Simulation summary

When a free-standing 2D crystal of ordered SnS1.5Se0.5 (space group Pm) (2-layer-thick film) is calculated with HSEsol, the calculated direct gap E_g,dir is 1.752 eV. We ran HSE06@PBE on Al3AsSb2 (space group P3m1) and found that its calculated direct gap E_g,dir is 0.941 eV. We ran PBE0@PBE on the (10-10) wurtzite gallium(III) nitride surface (film thickness 5.5 Å) and found that its calculated direct gap E_g,dir is 3.922 eV. In experiments on bulk GaN (2H, P63mc), the band gap is 3.4 eV. We ran r2SCAN+D3(BJ) on the (100) Be2Cd3S4Te surface (space group I-4m2) (film thickness 7.7 Å) and found that its calculated direct gap E_g,dir is 1.058 eV. We ran PBE+D3(BJ) on a free-standing 2D crystal of cadmium(II) chloride (space group R-3m) (2-layer-thick film) and found that its calculated direct gap E_g,dir is 3.765 eV. Experiment gives bulk CdCl2 (R-3m) a band gap of 6.4 eV (single crystal, near-normal-incidence reflectance). When reidite (zirconium orthosilicate) is calculated with HSE06, the calculated direct gap E_g,dir is 6.060 eV. When ordered Hf0.5Ti0.5O2 (space group P2_1/m) is calculated with GGA-PBE, the calculated direct gap E_g,dir is 3.401 eV. We ran HSE06@PBE on the (110) zincblende cadmium selenide surface (film thickness 8.6 Å) and found that its calculated direct gap E_g,dir is 2.150 eV. Experiment gives bulk CdSe (zincblende, F-43m) a band gap of 1.7 eV (300 K).